Calculated properties

In the lab, Ge (Fd-3m) shows a volume of 22.64 Å³/atom (298 K, diffraction). Calculations on hexagonal-diamond Ge (P63/mmc) with DFT-PBEsol yield a volume of 22.8 Å³/atom.
In experiments on unstrained Mg2SiO4 (Fd-3m), the highest zone-centre phonon is 834 cm⁻¹ (Raman). With MACE-MPA-0 (machine-learned potential), we obtain for Mg2SiO4 (Fd-3m) (+5.4% shear strain between [001] and [110]) (remark: without LO-TO splitting) a highest zone-center phonon frequency of 783 cm-1.
With EAM (force field), we obtain for Cu<sub>2</sub>Pt (P-3m1) (biaxially strained by +1% in the (0001) plane) an energy relative to the unstrained cell of 2.080 meV/atom and a mean in-plane stress, positive in tension of 2.631 GPa.
With DFT-PBE, we obtain for dhcp palladium (biaxially strained by +3% in the (0001) plane) a strain normal to the (0001) plane of -2.881 %.
Calculations on rock-salt scandium(III) nitride (Fm-3m) (biaxially strained by -1.5% in the (001) plane) with DFT (LDA) yield a lowest optical phonon at the zone centre (negative if imaginary) of 281.4 cm⁻¹.
Calculations on ZnCd<sub>2</sub>NiSe<sub>4</sub> (Pm) with DFT-PBE yield a net magnetic moment of 0.21 μB/atom.
With DFT-PBEsol, we obtain for an atomically thin sheet of MoWS<sub>4</sub> (uniaxial strain ε<sub>xx</sub> = +3.2%, x ∥ shortest lattice vector) an electron affinity of 4.24 eV.
With PBE+D3, we obtain for GaBNP (P3m1) a formation energy of -0.48 eV/atom.
Calculations on NbTiN<sub>2</sub> (Pmm2) with DFT-PBEsol yield a density of states within about 0.2 eV of the Fermi level of 0.601 states/eV per atom, a mean Fermi velocity of 2.888 10⁵ m/s, a shear modulus (Hill average) of 186.9 GPa, a Young's modulus (Hill average) of 464.6 GPa, a Poisson's ratio (Hill average) of 0.243 and a longitudinal speed of sound in a polycrystal of 8.902 km/s.
Calculations on NbTa<sub>2</sub>C<sub>3</sub> (I4/mmm) with PET-OMAD-S (machine-learned potential) yield an elastic constant C44 of 110.2 GPa.
With PBE0@PBE, we obtain for Ge<sub>3</sub>SiO<sub>8</sub> (Immm) (-1.2% uniaxial deformation along [100]) a calculated smallest direct gap of 4.647 eV.
Calculations on PbZrBa<sub>2</sub>O<sub>6</sub> (P4/mmm) (biaxially strained by +2.4% in the (001) plane) with DFT-PBEsol yield a calculated band gap of 0.51 eV.
Calculations on Ag<sub>2</sub>Co<sub>3</sub>Ce (P6/mmm) with DFT-PBEsol (remark: doubtful) yield a volume of 15.9 Å³/atom.
Experiment gives unstrained SnO2 (P42/mnm) a band gap of 3.5 eV (approximate). With DFT-PBEsol, we obtain for pyrite-type SnO2 (Pa-3) (+2% biaxial strain in the (111) plane, other dimensions held) (remark: doubtful: the gap is so narrow that the bands may be crossed or inverted) a calculated band gap of 0.13 eV.
Calculations on NbAlB4 (Pmmm) with DFT-PBE yield a formation energy of -0.35 eV/atom.
In experiments on unstrained ReO3 (Pm-3m), the volume is 13.02 Å³/atom (diffraction). With DFT (r2SCAN), we obtain for ReO<sub>3</sub> (rhenium(VI) oxide) (P6<sub>3</sub>22) (biaxially strained by +3% in the (0001) plane) a volume of 11.7 Å³/atom.
Calculations on Ti<sub>6</sub>SeS<sub>5</sub> (P-6m2) (biaxially strained by +0.75% in the (0001) plane) with PET-OMat-S (machine-learned potential) yield a volume of 15.3 Å³/atom.
Calculations on AgCo (Cmmm) with DFT (r2SCAN) yield a density of states within about 0.2 eV of the Fermi level of 0.610 states/eV per atom, a mean Fermi velocity of 4.803 10⁵ m/s, a spin polarisation near the Fermi level of -57.99 % and a largest spin moment on one atom of 2.076 μB.
Calculations on Hf<sub>2</sub>SSe<sub>3</sub> (P3m1) (biaxially strained by -0.5% in the (0001) plane) with MACE-MPA-0+D3(BJ) (machine-learned potential) yield an energy relative to the unstrained cell of 0.508 meV/atom and a mean in-plane stress, positive in tension of -0.707 GPa.
Calculations on CoRe<sub>6</sub>Mo (P-6m2) with MACE-MPA-0 (machine-learned potential) yield an elastic constant C44 of 68.41 GPa.
With DFT-PBEsol, we obtain for Sn<sub>6</sub>In<sub>3</sub>CuAu<sub>2</sub> (P3m1) (+1.6% (0001) biaxial strain, out-of-plane dimension fixed) a density of states within about 0.4 eV of the Fermi level of 0.459 states/eV per atom and a mean in-plane stress, positive in tension of 1.942 GPa.
With SCAN, we obtain for Mn2STe (P3m1) a largest spin moment on one atom of 4.098 μB.
In experiments on Na2SO4 (Fddd), a = 5.868, b = 9.829, c = 12.302 Å (diffraction, on the paper's own axes). In experiments on unstrained Na2SO4 (thenardite, Fddd), the density is 2.698 g/cm³. Calculations on disodium sulfate-V (biaxially strained by +1.5% in the (001) plane) with DFT (r2SCAN) yield a lattice constant a of 5.924 Å, a lattice constant b of 9.835 Å, a lattice constant c of 12.16 Å, a density of 2.664 g/cm³, a mean distance to the nearest neighbour of 1.717 Å and a shortest distance from Na to its first shell of neighbours of 2.306 Å.
Calculations on an atomically thin sheet of CdF<sub>2</sub> (cadmium difluoride) (biaxial in-plane strain ε = +3%) with PW91 yield a hole mass (harmonic mean over directions) of 3.735 m_e, an energy relative to the unstrained cell of 13.03 meV/atom and a mean in-plane stress, positive in tension of 1.808 N/m.
With PET-OMat-S (machine-learned potential), we obtain for InLiTl<sub>2</sub>Cl<sub>6</sub> (P-3m1) (-2% uniaxial deformation along [0001]) a volume of 28.4 Å³/atom.
Calculations on SnHfS<sub>4</sub> (P2/m) with r2SCAN+rVV10 yield a formation energy of -1.18 eV/atom.
With DFT-PBE, we obtain for an atomically thin sheet of ZnIn<sub>2</sub>S<sub>4</sub> (zinc thioindate) (biaxial in-plane strain ε = +1.2%) a mean distance to the nearest neighbour of 2.450 Å, a height between the outermost atoms of 9.537 Å, a shortest distance from Zn to its first shell of neighbours of 2.301 Å and a longest distance from Zn to its first shell of neighbours of 2.301 Å.
Calculations on Ca<sub>3</sub>Ba<sub>2</sub>As<sub>2</sub>O<sub>2</sub> (I4/mmm) with DFT-PBEsol yield a bulk modulus of 48 GPa.
With PBE+D3(BJ), we obtain for W<sub>4</sub>S<sub>3</sub>Se<sub>5</sub> (P3m1) (biaxially strained by -2% in the (0001) plane) a volume of 18.3 Å³/atom.
Calculations on YRe2SiC (Cmcm) (+1% uniaxial strain along [001]) with DFT (r2SCAN) yield a volume of 15.6 Å³/atom.
Calculations on SnGeS<sub>2</sub>Se<sub>2</sub> (Pm) (+0.8% uniaxial deformation along [001]) with DFT (LDA) (remark: doubtful: the gap is so narrow that the bands may be crossed or inverted) yield a calculated band gap of 0.12 eV.
Calculations on Si<sub>5</sub>GeN<sub>8</sub> (Pm) (biaxially strained by -0.75% in the (001) plane) with GFN1-xTB (tight binding) yield a volume of 11.5 Å³/atom.